Computed values

With GGA-PBEsol, we obtain for YCo₂In in Pmma a lattice constant a of 4.956 Å, a lattice constant b of 3.941 Å, a lattice constant c of 7.053 Å, a density of 7.753 g/cm³, a mean distance to the nearest neighbour of 2.529 Å and a shortest distance between two atoms of 2.410 Å.
Calculations on substitutional bromine on the selenium site (Br_Se) (3-fold site) in a sheet of As₂Se₃ (arsenic(III) selenide) (1 of 27 replaced) with r²SCAN (remark: doubtful) yield a work function of 4.48 eV.
Calculations on the neutral silver vacancy (V_Ag) in Ag₆TeO₈ in R3̄ (vs. pure elements, 30 atoms/cell) with SOGGA (remark: doubtful: it includes the strain energy of another functional's geometry) yield a formation energy of 0.04 eV.
Calculations on ZrTiWSi₂ in Cmmm with r²SCAN yield a density of 7.913 g/cm³, a mean distance to the nearest neighbour of 2.522 Å, a lattice constant a of 9.214 Å, a lattice constant b of 9.466 Å, a lattice constant c of 3.648 Å and a mean distance from Ti to its 6 nearest neighbours of 2.634 Å.
Measurements on Ge (Fd-3m) find a volume of 22.63 Å³/atom (diffraction). Calculations on hexagonal-diamond germanium with LDA yield a volume of 22.6 Å³ per atom.
With PET-OMat-S+D3(BJ) (machine-learned potential), we obtain for substitutional selenium on the silicon site (Se_Si) in stishovite (silicon(IV) oxide) in P4₂/mnm (1 of 8 replaced) a substitution energy of 8.52 eV.
Calculations on a (001)-oriented surface of Rh₄Ni in Immm (film 6.6 angstroms in thickness) with r²SCAN+SOC (remark: doubtful: it includes the strain energy of another functional's geometry) yield a surface energy of 2.35 J/m².
Calculations on a (110) film of Y2ZnIn (about 10 Å thick) with SG4 yield a density of states within about 0.2 eV of the Fermi level of 0.985 states/eV per atom.
With HSE06, we obtain for a (110)-oriented surface of ferroelectric orthorhombic hafnium dioxide (film 3.6 angstroms in thickness) a surface energy of 1.22 J/m².
With r²SCAN, we obtain for Pb substituting for Nb (5-fold site) in γ-Nb4N3 in I4/mmm (1 in 20) a lattice constant a of 4.435 Å, a lattice constant c of 8.640 Å, a mean distance from the doped site to its 5 nearest neighbours of 2.519 Å and a change in volume per atom of 2.091 %.
Calculations on the neutral chlorine vacancy (V_Cl) (site 1 of 3) in CsAlCl₄ (caesium tetrachloroaluminate) in Pnma (periodic cell with 24 atoms) with evGW0@r²SCAN (remark: doubtful) yield a calculated widest gap near the Fermi level of 4.436 eV.
With HSE06, we obtain for a (112̄0)-oriented surface of PtNi₂Si₄ in R3̄m (film 3.7 angstroms in thickness) (remark: doubtful) a density of states within about 0.2 eV of the Fermi level of 0.424 states/eV per atom.
Calculations on Ba₂LiAg₃Ge₄ in P4̄m2 with SCAN yield a calculated band gap of 0.00 eV.
With GGA-PBEsol, we obtain for a neutral hafnium-on-nickel antisite (Hf_Ni) in HfNi₄Si₂ in P4₂/mnm (periodic cell with 28 atoms) a density of states within about 0.4 eV of the Fermi level of 0.680 states/eV per atom.
Calculations on Ni substituting for Pt in MgScPtCu in F-43m (1 in 8) with HSE06 yield a substitution energy of 2.02 eV.
Calculations on the (100) surface of BaIn3Bi in I4mm (7.3 Å film) with HSE06 (remark: doubtful: the cells may differ in a second way, such as a distortion that only some of them made, so their differences needn't come from the stated change) yield a work function of 3.57 eV.